Q: What does GGA-PBE give for AgAl (R-3m) (+1.6% uniaxial strain along [0001])?
A: The density of states within about 0.2 eV of the Fermi level is 0.332 states/eV per atom, the mean Fermi velocity is 10.21 10⁵ m/s, the energy relative to the unstrained cell is 1.995 meV/atom and the uniaxial stress, positive in tension is 2.177 GPa.

Experimentally, Bi2Mg2Eu (P-3m1) has a = 4.772, c = 7.837 Å (173 K, diffraction).
Task: estimate the GGA-PBEsol result for Bi₂Mg₂Eu (P3̄m1, #164).
Answer: lattice constant a 4.766 Å, lattice constant c 7.643 Å, density 6.832 g/cm³, mean distance to the nearest neighbour 2.997 Å, shortest distance from Bi to its first shell of neighbours 2.918 Å and longest distance from Bi to its first shell of neighbours 3.316 Å

Q: What does GGA-PBEsol give for TiAl₂BaO₆ (I4̄2m, #121)?
A: The density is 5.270 g/cm³, the mean distance to the nearest neighbour is 1.986 Å, the lattice constant a is 5.345 Å, the lattice constant c is 7.392 Å and the mean distance from the Ti site to its 4 nearest neighbours is 1.979 Å.

Q: What does r²SCAN give for Zn₂CdMgS₄ (Amm2, #38) (+2.4% biaxial strain in the (010) plane)?
A: The volume is 22.3 Å³ per atom.

Q: What does GGA-PBE give for MoZrN₂ (P6̄m2, #187)?
A: The density of states within about 0.2 eV of the Fermi level is 0.415 states/eV per atom and the mean Fermi velocity is 4.403 10⁵ m/s.

Measurements on FeS (phase not stated) find a band gap of 0.1 eV.
Task: estimate the r²SCAN result for FeS (P4/nmm, #129) (remark: not the ground state; doubtful: it relaxed to a cell whose proportions differ from the given one's by over 8%).
Answer: computed band gap 0.00 eV

Task: estimate the PBE+D3 result for Al₄Sb₃As (Amm2, #38) (+1.6% biaxial strain in the (001) plane, other dimensions held).
Answer: computed band gap 0.35 eV

Task: estimate the HSE06@PBE result for HfPtS4 (P2/m) (+1.6% biaxial strain in the (100) plane).
Answer: computed band gap 1.21 eV

Q: What does rev-vdW-DF2 give for TiPdGe (P-62m)?
A: The density of states within about 0.2 eV of the Fermi level is 0.496 states/eV per atom.

Task: estimate the RPBE result for In₃BiO₆ (R3, #146).
Answer: computed smallest direct gap 2.400 eV

Q: What does SevenNet-l3i5 (machine-learned potential) give for In2GaYN4 (I-4)?
A: The bulk modulus is 137 GPa.

Task: estimate the r²SCAN result for Zn₃Sn₃As₄ (P4̄2m, #111) (at 2 GPa).
Answer: computed band gap 0.00 eV

Task: estimate the r²SCAN result for Cu3TaAs2I2 (Imm2) (remark: doubtful: it includes the strain energy of another functional's geometry).
Answer: energy relative to the Cmm2 order 214.7 meV/atom

Q: What does GGA-PBE give for PtCoO2 (R-3m) (+2% uniaxial strain along [0001])?
A: The mean Fermi velocity is 5.543 10⁵ m/s.

Q: What does r²SCAN give for a two-dimensional (2D) nanosheet of W₃S₅Se (+2.25% uniaxial strain along a shortest lattice vector)?
A: The computed band gap is 1.66 eV.

Q: What does GGA-PBE give for AlGaN₂ (P3m1, #156) (-1% uniaxial strain along [1-100])?
A: The mean transverse strain is 0.237 %.

Q: What does GFN1-xTB (tight binding) give for Ge₃SiC₂ (P3m1, #156) (at 2 GPa)?
A: The density of states within about 0.2 eV of the Fermi level is 0.316 states/eV per atom.

Q: What does HSE06 give for AlFeBi₂O₆ (R3, #146) (remark: not the ground state)?
A: The largest spin moment on one atom is 4.194 μB.

Task: estimate the GFN1-xTB (tight binding) result for B3NAs2 (Imm2).
Answer: volume 10.5 Å³ per atom

In the lab, GaN (P63mc) shows a volume of 11.52 Å³/atom (diffraction).
Q: What does PBE+D3 give for wurtzite GaN (P6₃mc, #186)?
A: The volume is 12.0 Å³ per atom.

Task: estimate the GGA-PBEsol result for Al₂InP₂As (Imm2, #44).
Answer: volume 22.7 Å³ per atom

Q: What does MACE-MPA-0 (machine-learned potential) give for Cd4Hg2STe5 (P3m1)?
A: The shear modulus (Hill average) is 12.22 GPa, the Young's modulus (Hill average) is 32.75 GPa, the elastic constant C11 is 55.20 GPa, the elastic constant C12 is 26.70 GPa, the elastic constant C13 is 20.92 GPa and the elastic constant C33 is 58.79 GPa.

Experiment gives In2ZnSe4 (I-4) a band gap of 1.82 eV (defect chalcopyrite, photoelectric).
Q: What does HSE06+D3(BJ) give for In₂ZnSe₄ (I4̄, #82)?
A: The computed band gap is 1.92 eV.

Task: estimate the LAK result for NbZrSi₄ (Amm2, #38) (on the lattice of TiNbSi4).
Answer: density of states within about 0.2 eV of the Fermi level 0.354 states/eV per atom